Computed values

formula & symmetry & experiment & theory & cell volume per atom [A^3/atom] \\
\hline
Ba2GaGe & Amm2 & - & r²SCAN & 34.3 \\
AlBa2Ge2 & P42/mmc & - & r²SCAN & 29.1 \\
Cd4MgO5 & I-4 & - & r²SCAN & 15.3 \\
SnKAs & P63mc & volume = 31.13 Å³/atom (diffraction) & HSE06+D3 & 29.6 \\